Computed values

Q: What does r²SCAN give for ScAuGe [P63mc] (at 15 GPa)?
A: The lattice constant a is 4.212 Å, the lattice constant c is 6.553 Å, the density is 10.37 g/cm³, the mean distance to the nearest neighbour is 2.596 Å, the shortest distance from Au to its first shell of neighbours is 2.508 Å and the longest distance from Au to its first shell of neighbours is 2.770 Å.
In the lab, ScAuGe (P63mc) at ambient pressure shows a = 4.308, c = 6.846 Å (X-ray diffraction).

Task: estimate the GGA-PBEsol result for Fe$_{3}$Cu$_{5}$ [P4mm, #99].
Answer: density 8.892 g/cm³, mean distance to the nearest neighbour 2.494 Å, lattice constant a 3.542 Å, lattice constant c 7.222 Å and mean distance from the Cu site to its first shell of neighbours 2.591 Å

Task: estimate the GGA-PBEsol result for PbSrRu$_{2}$O$_{6}$ [Fm-3m, #225].
Answer: volume 12.1 Å³ per atom

Task: estimate the r²SCAN result for Be$_{3}$CuO$_{4}$ [Amm2, #38] (remark: doubtful: it includes the strain energy of another functional's geometry).
Answer: energy of formation -2.28 eV per atom

Q: What does PET-OMAD-S (machine-learned potential) give for CuGaTe2 [R-3m]?
A: The volume is 21.8 Å³ per atom.

Q: What does LDA give for Hg$_{2}$Zn$_{2}$S$_{3}$Se [P3m1, #156]?
A: The lowest optical phonon at the zone centre (negative if imaginary) is 23.88 cm⁻¹.

Q: What does GGA-PBEsol give for Na$_{3}$LiS$_{4}$ [P-3m1, #164] (+1.2% biaxial strain in the (0001) plane)?
A: The strain normal to the (0001) plane is -0.378 %.

Q: What does PW91 give for LiAgH2 [R-3m]?
A: The hole mass (harmonic mean over directions) is 0.144 m_e.

Task: estimate the GGA-PBEsol result for B2Nb2SO7 [Cm].
Answer: hole mass (harmonic mean over directions) 1.287 m_e

Q: What does LDA give for GaIn$_{2}$P$_{2}$As [P3m1, #156]?
A: The hole mass (harmonic mean over directions) is 0.090 m_e.

Task: estimate the GGA-PBE result for InGa$_{3}$N$_{4}$ [P3m1, #156].
Answer: hole mass (harmonic mean over directions) 0.415 m_e

Q: What does GGA-PBE give for WMoO$_{6}$ [P4mm, #99] (-1.2% biaxial strain in the (001) plane)?
A: The lattice constant a is 5.267 Å, the lattice constant c is 4.142 Å, the density is 5.431 g/cm³, the mean distance to the nearest neighbour is 1.811 Å, the shortest distance from Mo to its first shell of neighbours is 1.709 Å and the longest distance from Mo to its first shell of neighbours is 1.890 Å.

Task: estimate the MS2 result for TiTaNbC3 [Pm].
Answer: calculated band gap 0.00 eV

Task: estimate the PET-OMAD-S (machine-learned potential) result for Re3Sb2S3 [P-62m].
Answer: shear modulus (Hill average) 66.36 GPa, Young's modulus (Hill average) 174.2 GPa, elastic constant C11 315.6 GPa, elastic constant C12 180.0 GPa, elastic constant C13 105.5 GPa and elastic constant C33 145.7 GPa

Task: estimate the GGA-PBEsol result for Cr3Si-type Zr$_{3}$Hg.
Answer: density 9.339 g/cm³, mean distance to the nearest neighbour 2.844 Å, lattice constant a 5.525 Å and mean distance from the Hg site to its 12 nearest neighbours 3.089 Å
In experiments on it, a = 5.558 Å (β-W type).

Task: estimate the r²SCAN result for CuInW2O8 [P2] (remark: doubtful).
Answer: hole mass (harmonic mean over directions) 2.810 m_e

Q: What does r²SCAN give for B$_{2}$NAs [Amm2, #38]?
A: The calculated band gap is 0.55 eV.

Task: estimate the LDA result for HgZnTe$_{2}$ [P3m1, #156] (+0.5% uniaxial strain along [0001]) (remark: doubtful: the gap is so narrow that the bands may be crossed or inverted).
Answer: calculated smallest direct gap 0.043 eV

Task: estimate the r²SCAN result for RbCdCl$_{3}$ (rubidium cadmium chloride) [P6$_{3}$mc, #186] (on the lattice of RbCdBr3) (remark: doubtful: the cells may differ in a second way, such as a distortion that only some of them made, so their differences needn't come from the stated change).
Answer: mean electron mass 0.48 electron masses

Task: estimate the SCAN result for a nanosheet of HfSn$_{2}$S$_{5}$Se (-1.5% biaxial strain in its plane) (remark: doubtful).
Answer: ionization potential 6.55 eV

Task: estimate the GGA-PBEsol result for Rb$_{4}$TiSe$_{4}$ [P-43m, #215].
Answer: lattice constant a 6.827 Å, density 3.683 g/cm³ and mean distance to the nearest neighbour 2.846 Å

Task: estimate the SevenNet-0 (machine-learned potential) result for CaAl$_{2}$Si$_{2}$ [P-3m1, #164] (+2% biaxial strain in the (0001) plane).
Answer: volume 21.7 Å³ per atom
In experiments on unstrained CaAl2Si2 (P-3m1), the volume is 21.11 Å³/atom (diffraction).

Task: estimate the GGA-PBE result for RuFeGa$_{2}$ [P4/mmm, #123] (at 6 GPa).
Answer: density of states within about 0.2 eV of the Fermi level 0.973 states/eV per atom, mean Fermi velocity 3.161 10⁵ m/s and spin polarisation near the Fermi level -55.30 %

Q: What does GGA-PBE give for Mn$_{2}$SSe [P-6m2, #187] (remark: doubtful)?
A: The density of states within about 0.2 eV of the Fermi level is 0.165 states/eV per atom.